Computed values

DFT (r2SCAN) run on Cs3 Np2 O9 Sr1 [P-3m1, No. 164] finished: mean atomic volume = 17.7 Å3/atom
DFT (r2SCAN) run on Ga5 Pd1 Ru4 [P4/mmm, No. 123] finished: mean atomic volume = 13.7 Å3/atom
DFT (r2SCAN) run on Np3 O12 Rb2 Rh1 [P-1, No. 2] finished: mean atomic volume = 17.4 Å3/atom
DFT (r2SCAN) run on O4 Rh1 Sr2 [I41/acd, No. 142] finished: mean atomic volume = 13.7 Å3/atom
DFT (r2SCAN) run on Cl2 Cu3 O6 Se2 [P-1, No. 2] finished: mean atomic volume = 15.8 Å3/atom; vs experimental value: volume = 15.50 Å³/atom (diffraction)
DFT (r2SCAN) run on Hf2 Ru1 Zn1 [P4/mmm, No. 123] finished: mean atomic volume = 17.3 Å3/atom
DFT (r2SCAN) run on Pd1 Rh5 [Cmmm, No. 65] finished: mean atomic volume = 13.9 Å3/atom
r2SCAN+U run on Ce4FeO10 [P2/c] finished: mean atomic volume = 12.7 Å3/atom
DFT (r2SCAN) run on Hf1 Mo5 Ta4 [P4/mmm, No. 123] finished: mean atomic volume = 16.9 Å3/atom
DFT (r2SCAN) run on Cr1 Hf2 Ir1 [P4/mmm, No. 123] finished: mean atomic volume = 17.0 Å3/atom
DFT (r2SCAN) run on C1 Nb2 Si1 [P63/mmc, No. 194] finished: mean atomic volume = 13.9 Å3/atom
DFT (r2SCAN) run on Th3B2N3 [Cmmm] finished: mean atomic volume = 14.5 Å3/atom